First-principles data

Calculations on MoHfCN [P3m1] with PET-OMat-S (machine-learned potential) yield an enthalpy of formation of -0.7 eV/atom.
With PBEsol, we obtain for NaHg3 [Pm-3m] a mean density of states in a window of roughly ±0.2 eV centred on EF of 0.316 states/eV per atom and a ⟨vF⟩ of 9.832 10⁵ m/s.
Calculations on AlGa2In3N6 [P3m1] (-1.5% axial strain in the [11-20] direction) with PBEsol yield a strain averaged over the two transverse directions of 0.409 %.
With PET-OMat-S (machine-learned potential), we obtain for a 2D slab of WNbTe4 a lowest Γ-point phonon frequency excluding acoustic modes (imaginary reported as negative) of 58.61 cm⁻¹.
With WC, we obtain for MoTaN2 [P3m1] a mean density of states in a window of roughly ±0.2 eV centred on EF of 0.329 states/eV per atom.
Calculations on Nb2CN [Fd-3m] with LDA (remark: doubtful: it includes the strain energy of another functional's geometry) yield a ΔE relative to the P4/mmm configuration of -20.30 meV atom⁻¹.
Calculations on GePdNi2Si4 [Pm] (on the lattice of PtPdNi2Si4) with PBE yield an average nearest-neighbor distance ⟨dNN⟩ of 2.363 Å and a ⟨d⟩ from the Ge site to its 10 NNs of 2.637 Å.
With PBE+D3(BJ), we obtain for wurtzite ZnO [P6_3mc] a Voigt–Reuss–Hill shear modulus of 39.37 GPa, a Hill Young's modulus EH of 107.6 GPa, a c11 of 188.3 GPa, a c12 of 114.7 GPa and a c13 of 94.31 GPa. In experiments on it, the shear modulus is 43 GPa (wurtzite, single crystal, average computed from measured stiffnesses), the Young's modulus is 127 GPa, the C11 is 209.7 GPa (single crystal, 300 K), the C12 is 121.1 GPa (single crystal) and the C13 is 105.1 GPa (single crystal, 300 K).
With PBE, we obtain for AlMn2P3 [P-6m2] (under 9 GPa pressure) a mean density of states in a window of roughly ±0.2 eV centred on EF of 0.746 states/eV per atom.
Calculations on GeSb2Te4 [I-4m2] with PBEsol yield a volume per atom of 31 Å³ per atom.
Calculations on Li2F [P-3m1] with PBE yield an enthalpy of formation of -1.9 eV/atom.
With PET-OMat-S (machine-learned potential), we obtain for LiAgSbNi3O8 [R3m] a Voigt–Reuss–Hill shear modulus of 32.76 GPa, a Hill Young's modulus EH of 89.61 GPa, a c11 of 150.2 GPa, a c12 of 88.70 GPa, a c13 of 84.30 GPa and a c33 of 210.8 GPa.
Calculations on ZnMg [Pm-3m] (under 2.5 GPa pressure) with PBEsol yield a calculated band-gap energy of 0.0 eV. When ZnMg (phase not stated) at ambient pressure is measured, the band gap is 0 eV (metallic, no gap).
Calculations on NbTaGa2N4 [P-6m2] with PET-OMat-S (machine-learned potential) yield a bulk elastic modulus of 263 GPa.
With PET-MAD-S 1.6 (machine-learned potential), we obtain for Ru5Nb2Ta2Ti [P4/mmm] (-1.5% isotropic strain within the (001) plane) a volume per atom of 16 Å³ per atom.
Calculations on ZnMgO2 [P3m1] with PBEsol yield an enthalpy of formation of -2.1 eV/atom.